{"compound": "hexagonal LiAl2(OH)6Cl", "method": "r²SCAN+rVV10", "volume per atom [Å³ per atom]": 9.9}
{"compound": "dolomite-type BaSn(BO3)2", "method": "r²SCAN", "volume per atom [Å³ per atom]": 12.9}
{"compound": "MgInGaF6", "space_group": "P312, No. 149", "method": "r²SCAN", "volume per atom [Å³ per atom]": 15.7}
{"compound": "SrAg2GeSe4", "space_group": "I222, No. 23", "method": "r²SCAN+rVV10", "volume per atom [Å³ per atom]": 25.1}
{"compound": "matlockite-type SrClF", "space_group": "P4/nmm", "measured": "volume = 19.74 Å³/atom (diffraction)", "method": "r²SCAN", "volume per atom [Å³ per atom]": 19.8}
{"compound": "ZnAl10O16", "space_group": "R3m", "method": "r²SCAN", "volume per atom [Å³ per atom]": 9.3}
{"compound": "PrRhC2", "space_group": "Amm2, No. 38", "method": "r²SCAN", "volume per atom [Å³ per atom]": 14.7}
{"compound": "MnSc2O4", "space_group": "Fd-3m, No. 227", "method": "r²SCAN+U", "volume per atom [Å³ per atom]": 12.3}
{"compound": "HgCdS2", "space_group": "Pna21, No. 33", "method": "r²SCAN+rVV10", "volume per atom [Å³ per atom]": 25.3}
{"compound": "Fr2Ti2O5", "space_group": "C2/m", "method": "r²SCAN+U", "volume per atom [Å³ per atom]": 18.7}
{"compound": "B13C2", "space_group": "R-3m, No. 166", "method": "r²SCAN", "volume per atom [Å³ per atom]": 7.4}
{"compound": "ScSbO4", "space_group": "Cmmm, No. 65", "method": "r²SCAN", "volume per atom [Å³ per atom]": 11.9}
{"compound": "BaGd2PdO5", "space_group": "P4/mbm, No. 127", "measured": "volume = 14.25 Å³/atom (diffraction)", "method": "r²SCAN", "volume per atom [Å³ per atom]": 14.3}
{"compound": "Ba3Si2P4", "space_group": "C2/c, No. 15", "method": "r²SCAN+rVV10", "volume per atom [Å³ per atom]": 28.2}
{"compound": "Ca2Ge7O16", "space_group": "P-4b2, No. 117", "measured": "volume = 11.92 Å³/atom (295 K, diffraction)", "method": "r²SCAN", "volume per atom [Å³ per atom]": 12.0}
{"compound": "Sm4N2S3", "space_group": "C2/m", "measured": "volume = 22.37 Å³/atom (diffraction)", "method": "r²SCAN", "volume per atom [Å³ per atom]": 22.8}
{"compound": "Mg6CoO8", "space_group": "Fm-3m", "method": "r²SCAN+U", "volume per atom [Å³ per atom]": 9.7}
{"compound": "NaBa4B3N6", "space_group": "Im-3m", "measured": "volume = 17.72 Å³/atom (diffraction)", "method": "r²SCAN", "volume per atom [Å³ per atom]": 17.7}
{"compound": "brownmillerite-type Ca2MnAlO5", "measured": "volume = 11.87 Å³/atom (diffraction)", "method": "r²SCAN", "volume per atom [Å³ per atom]": 11.9}
{"compound": "Ti3O2", "space_group": "R-3c, No. 167", "method": "r²SCAN", "volume per atom [Å³ per atom]": 11.1}
{"compound": "Cs2MnF5", "space_group": "P4/mmm, No. 123", "method": "r²SCAN+U", "volume per atom [Å³ per atom]": 21.7}
{"compound": "BaFe2As2", "space_group": "I4/mmm, No. 139", "measured": "volume = 20.43 Å³/atom (293 K, diffraction)", "method": "r²SCAN", "volume per atom [Å³ per atom]": 21.5}
{"compound": "Ni2PdF6", "space_group": "P-31m, No. 162", "method": "r²SCAN+U", "volume per atom [Å³ per atom]": 11.9}
{"compound": "MgHg2Cd2Te5", "space_group": "I-4m2, No. 119", "method": "r²SCAN+rVV10", "volume per atom [Å³ per atom]": 34.4}
{"compound": "Al2Se5", "space_group": "C2/m, No. 12", "method": "r²SCAN+rVV10", "volume per atom [Å³ per atom]": 24.9}
{"compound": "La3CrN5", "space_group": "I4/mcm, No. 140", "method": "r²SCAN", "volume per atom [Å³ per atom]": 14.8}
{"compound": "KCu4S3", "space_group": "P4/mmm", "method": "r²SCAN", "volume per atom [Å³ per atom]": 17.3}
{"compound": "CaTi3O7", "space_group": "Pnma, No. 62", "method": "r²SCAN", "volume per atom [Å³ per atom]": 13.3}
{"compound": "Na3CoO3", "space_group": "P-1, No. 2", "measured": "volume = 13.78 Å³/atom (diffraction)", "method": "r²SCAN+U", "volume per atom [Å³ per atom]": 13.6}
{"compound": "Sr2Fe2OS2F2", "space_group": "I4/mmm", "measured": "volume = 16.32 Å³/atom (293 K, diffraction)", "method": "r²SCAN", "volume per atom [Å³ per atom]": 16.2}
{"compound": "K3GaO3", "space_group": "C2/m", "method": "r²SCAN", "volume per atom [Å³ per atom]": 17.7}
{"compound": "Ba2Y2O5", "space_group": "C2/m, No. 12", "method": "r²SCAN", "volume per atom [Å³ per atom]": 17.4}